When LuNbO4 (P-4m2) is calculated with GGA-PBE, the reciprocal of the direction-averaged inverse hole effective mass is 1.478 m_0.
When Rb3NbO8 (I-42m) is calculated with GGA-PBE (remark: doubtful), the reciprocal of the direction-averaged inverse hole effective mass is 4.559 m_0.
We ran GGA-PBE on LiB (lithium monoboride) (P63/mmc) and found that its density of states within about 0.2 eV of the Fermi energy is 0.140 states/eV per atom.
We ran r²SCAN on InGa2As3 (P3m1) and found that its computed lowest direct band-gap energy E_dir is 0.275 eV.
We ran GGA-PBEsol on TiRuTe (F-43m) (on the lattice of TiFeTe) and found that its computed lowest direct band-gap energy E_dir is 1.765 eV.
When Pb4MgSe3Te2 (Cm) (shear strain of +2.25% between the [100] and [010] directions) is calculated with LDA, the reciprocal of the direction-averaged inverse hole effective mass is 0.199 m_0.
We ran rev-vdW-DF2 on a two-dimensional (2D) nanosheet of WAsBr (strained +0.5% along both in-plane axes) and found that its lowest ω_opt(Γ) (< 0 if imaginary) is 133.6 cm-1.
We ran rigid-ion Morse (force field) on alpha-quartz germanium dioxide (P3221) and found that its volume per atom is 16.6 Å³ per atom. Measurements on it find a volume of 13.54 Å³/atom (298 K, diffraction).
When Zn2TlNaF6 (Pmm2) is calculated with GGA-PBE (remark: doubtful), the reciprocal of the direction-averaged inverse hole effective mass is 1.628 m_0.
When ordered Sn0.5Ge0.5O (Cmc21) is calculated with rev-vdW-DF2, the unit-cell edge length a is 4.704 Å, the length of lattice vector b is 4.902 Å, the c lattice constant is 11.45 Å, the density is 5.617 g/cm^3, the average nearest-neighbour interatomic distance is 1.984 Å and the minimum first-shell distance around Sn is 2.150 Å.
We ran r²SCAN on NbTiHfN3 (P3m1) and found that its density of states within about 0.2 eV of the Fermi energy is 0.374 states/eV per atom.
We ran PET-OMat-S (machine-learned potential) on ordered SnS0.5Se0.5 (Pmm2) (-1% [010] uniaxial strain) and found that its volume per atom is 26.6 Å³ per atom.
When anti-K2NiF4-type Ba4As2O (ε_biax = +2.4% in the (100) plane) is calculated with SevenNet-l3i5 (machine-learned potential), the strain energy per atom is 7.525 meV per atom and the average in-plane stress (tensile positive) is 1.425 GPa.
We ran GGA-PBEsol on C3Si (R3m) and found that its computed E_gap is 1.28 eV.
When rutile (titanium dioxide) (shear strain of +1.5% between the [100] and [001] directions) is calculated with PET-OMAD-S (machine-learned potential), the strain energy per atom is 0.835 meV per atom and the tangential stress is 1.739 GPa.
We ran GGA-PBE on Co2NiSi6 (I4/mmm) (+1% uniaxial strain along [100]) and found that its c lattice constant is 16.05 Å, its density is 4.901 g/cm^3, its average nearest-neighbour interatomic distance is 2.315 Å, its minimum first-shell distance around Si is 2.301 Å, its first-shell Si bond distance (max.) is 2.352 Å and its mean transverse strain ε_trans is -0.289 %.
When BP (boron phosphide) (P-6m2) is calculated with LDA, the G_VRH is 48.68 GPa, the Hill-averaged Young's modulus is 120.0 GPa, the elastic modulus C11 is 427.7 GPa, the elastic modulus C12 is 128.3 GPa and the elastic modulus C13 is -0.11 GPa. As measured, BP (F-43m) has a shear modulus of 157 GPa (polycrystal, derived from nanoindentation modulus and X-ray bulk modulus) and a Young's modulus of 324 GPa.
When ZnSn2GeO4 (Cm) (-1.2% biaxial strain in the (100) plane) is calculated with HSE06@PBE, the computed E_gap is 2.00 eV.
When PbCl2 (Fm-3m) (+3% uniaxial strain along [110], other dimensions held) is calculated with MACE-MPA-0 (machine-learned potential), the strain energy per atom is 4.041 meV per atom and the axial stress under uniaxial loading (tensile positive) is 1.416 GPa.
When ordered Cd0.5Hg0.5S (P-4m2) is calculated with PET-OMat-S (machine-learned potential), the volume per atom is 26.6 Å³ per atom.
We ran PET-MAD-S 1.6 (machine-learned potential) on Mg3PbSe2Te2 (R3m) and found that its lowest ω_opt(Γ) (< 0 if imaginary) is 44.30 cm-1.
We ran r2SCAN+rVV10 on TiWGe2 (Pmm2) (-2.25% [001] uniaxial strain, lateral dimensions fixed) and found that its computed E_gap is 0.00 eV.
When TiCo2Al (P4/mmm) is calculated with SevenNet-l3i5 (machine-learned potential), the lowest ω_opt(Γ) (< 0 if imaginary) is 148.3 cm-1.
When willemite-II Si3N4 (I-43d) is calculated with GGA-PBEsol, the unit-cell edge length a is 6.457 Å, the density is 3.462 g/cm^3 and the average nearest-neighbour interatomic distance is 1.748 Å. Experiment gives Si3N4 (amorphous) a density of 3.1 g/cm³ (298 K).
When ordered Ga0.5Al0.5N (P3m1) (P3m1 ordering, 33% unlike pairs) is calculated with GGA-PBEsol, the E_f is -1.05 eV per atom.
When a two-dimensional (2D) nanosheet of Hf3S2Te3Se is calculated with LDA, the workfunction is 5.09 eV.
When Ta2Mo2SeTe7 (Pm) is calculated with LDA, the density of states within about 0.4 eV of the Fermi energy is 0.477 states/eV per atom.
When Ga2BAs3 (P3m1) is calculated with MACE-MPA-0 (machine-learned potential), the lowest ω_opt(Γ) (< 0 if imaginary) is 57.85 cm-1.
We ran GGA-PBE on Mg2TiSiO6 (R3) and found that its ΘD (elastic) is 780.1 K.
We ran SevenNet-0 (machine-learned potential) on SnTiBa2O6 (P4/mmm) (-1.2% [001] uniaxial strain) and found that its volume per atom is 13.8 Å³ per atom.
We ran SevenNet-0 (machine-learned potential) on CuAsC2O6 (R-3) and found that its elastic modulus C11 is 142.2 GPa, its elastic modulus C12 is 116.8 GPa, its elastic modulus C13 is 63.18 GPa, its elastic modulus C33 is 100.2 GPa and its elastic modulus C44 is -15.28 GPa.
We ran r²SCAN on AlB3N4 (Imm2) (at a pressure of 4.5 GPa) (remark: doubtful) and found that its reciprocal of the direction-averaged inverse hole effective mass is 1.089 m_0.